First-principles data

LaSI (lanthanum sulfide iodide) (space group Pbca) by DD-r2SCANH with spin-orbit coupling -> theoretical bandgap energy 3.41 eV
CsAlS2 (space group C2/c) by HSE -> theoretical bandgap energy 4.53 eV
Ca4ICl3F4 (space group P4mm) by DD-r2SCANH with spin-orbit coupling -> theoretical bandgap energy 7.92 eV
BaSrNCl (space group R3m) by HSE -> theoretical bandgap energy 2.46 eV
Ca2BN2(N3) (space group C2/m) by HSE -> theoretical bandgap energy 3.91 eV
SrGeF4 (space group P4/nmm) by HSE -> theoretical bandgap energy 5.32 eV
rubidium lutetium phosphide (Rb3LuP2) (space group Ibam) by HSE -> theoretical bandgap energy 1.46 eV
NdInS2 (space group R-3m), no spin by r2SCAN+rVV10 (remark: 4f levels left out) -> theoretical bandgap energy 1.14 eV
AgPbSeBr (space group P3m1) by HSE -> theoretical bandgap energy 1.64 eV
CsTaB6O12 (space group R-3) by HSE -> theoretical bandgap energy 6.43 eV
LiZnPS4 (lithium zinc thiophosphate) (space group I-4) by HSE -> theoretical bandgap energy 3.80 eV [lab value: band gap 3.38 eV (powder, optical gap)]
intermetallic Y2MgTlPb2 (space group Immm) by r²SCAN -> theoretical bandgap energy 0.00 eV
delta-titanium dihydride (space group Fm-3m) by r²SCAN -> theoretical bandgap energy 0.00 eV [lab value: band gap 0 eV (metallic, no gap)]
Na3BN2 (space group P4_2/mnm) by HSE -> theoretical bandgap energy 2.68 eV
Tl2PdAs2Se6 (space group P-3) by HSE -> theoretical bandgap energy 0.54 eV
lithium strontium phosphide (Li4SrP2) (space group R-3m) by HSE -> theoretical bandgap energy 1.65 eV
CsC2O2 (space group C2/m) by DD-r2SCANH with spin-orbit coupling -> theoretical bandgap energy 6.16 eV
FeSiSe (space group Pmn2_1) by HSE -> theoretical bandgap energy 1.28 eV
CuZnSeBr (space group Pmmn) by HSE06+D3 -> theoretical bandgap energy 1.33 eV
lithium indium oxide (Li5InO4) (space group P2/m) by HSE -> theoretical bandgap energy 5.05 eV
high-pressure rhombohedral Berthollet's salt by r²SCAN -> theoretical bandgap energy 5.53 eV [lab value: KClO3 (P21/m): band gap 8.0 eV (reflection and photoemission yield spectra)]
barium hafnium titanium oxide (Ba8Hf7TiO24) (space group Amm2) by HSE -> theoretical bandgap energy 4.54 eV
GaGe2As (space group R3m) by HSE -> theoretical bandgap energy 0.94 eV
lutetium cadmium indium sulfide (LuCd2InS4) (space group P-3m1) by HSE -> theoretical bandgap energy 1.85 eV
intermetallic Lu4ReRu (space group P4/mmm) by r²SCAN -> theoretical bandgap energy 0.00 eV
Na5Co2Al3O10 (space group C2/m) by DD-r2SCANH -> theoretical bandgap energy 6.48 eV
sodium lithium cadmium antimonide (NaLiCd2Sb2) (space group P3m1) by HSE -> theoretical bandgap energy 0.50 eV
Ca4BiSbO (space group I4mm) by r²SCAN -> theoretical bandgap energy 1.26 eV
intermetallic SrPtZn (space group Pnma) by r²SCAN -> theoretical bandgap energy 0.00 eV
BaAl2O4 (barium monoaluminate) (space group R3) by HSE -> theoretical bandgap energy 5.65 eV [lab value: BaAl2O4 (P63): band gap 5.8 eV (approximate)]
iridium osmium oxide (IrOsO4) (space group Cmmm) by r²SCAN -> theoretical bandgap energy 0.00 eV
calcium platinum germanide (Ca2PtGe3) (space group P6/mmm) by r2SCAN+rVV10 -> theoretical bandgap energy 0.00 eV